compound, symmetry, system, method, remark, ΔEf [eV atom⁻¹], lab value
Ga12Sn3Sb6TeS2, Fmm2, -, MACE-MPA-0+D3(BJ) (machine-learned potential), -, -0.14, -
CuCdHgAlSe4, "I-4, no. 82", -, HSE06, -, -0.67, -
Sn3Bi6Sb2As, "C2/m, no. 12", -, PBEsol, -, 0.05, -
Zr5Al, "P-62m, no. 189", -, LAK, doubtful: it includes the strain energy of another functional's geometry, -0.12, -
BaPbTiNbO6, "I4/mmm, no. 139", -, r²SCAN, -, -2.87, -
TaPdZn2, "P4/mmm, no. 123", -, SevenNet-0 (machine-learned potential), doubtful: it relaxed to a cell whose proportions differ from the given one's by over 8%, -0.32, -
Fr2Cs2CuBr3, Cmmm, -, PET-MAD-S 1.6 (machine-learned potential), -, -1.40, -
Mg2Pb2SnS5, R3m, -, r²SCAN, -, -0.97, -
MgZnCd4S2Se4, "Cm, no. 8", -, r²SCAN, -, -0.91, -
Bi2STeI2, Pm, "sheet, 1 layer", rVV10, -, -0.47, -
Ca4Ag2Ga, "R-3m, no. 166", -, r2SCAN+rVV10, -, -0.28, -
Rb2OsO4, "I-42m, no. 121", -, HSE06, -, -1.27, -
Cu9AlIn2, Immm, -, HSE06, doubtful: it includes the strain energy of another functional's geometry, -0.08, -
Ca2Bi3, "C2/m, no. 12", -, SCAN+rVV10, doubtful: it includes the strain energy of another functional's geometry, -0.70, -
La6PtZn5, "Cmmm, no. 65", -, vdW-DF3-opt1, doubtful: it includes the strain energy of another functional's geometry, -0.44, -
CuCd2InS4, I-42m, -, r²SCAN, -, -0.71, -
Mn3VCr3Ru, Pmmm, -, SevenNet-l3i5 (machine-learned potential), -, -0.04, -
ordered Zn2MgIn0.25Ga0.75, "P-1, no. 2", -, PBEsol, -, 0.00, -
ordered CaGa1.5Al0.5, "Cm, no. 8", -, HSE06, doubtful: it includes the strain energy of another functional's geometry, -0.48, -
Pd4Co3NiGe4, "I-42m, no. 121", -, MS-PBEl, doubtful: it includes the strain energy of another functional's geometry, -0.39, -
BaLaNO, Pmc21, -, WC, doubtful: it includes the strain energy of another functional's geometry, -2.09, -
ScPd6Ga2, "C2/m, no. 12", -, HSE06, doubtful: it includes the strain energy of another functional's geometry, -0.84, -
ordered Ba0.5Sr0.5Ga3Al0.5In0.5, "Imm2, no. 44", -, BEEF-vdW, doubtful: it includes the strain energy of another functional's geometry, -0.36, -
LaSb, "P4/mmm, no. 123", -, r²SCAN, -, -1.22, "LaSb (Fm-3m): formation enthalpy -261.1 kJ/mol (300 K, direct-reaction isoperibol calorimetry)"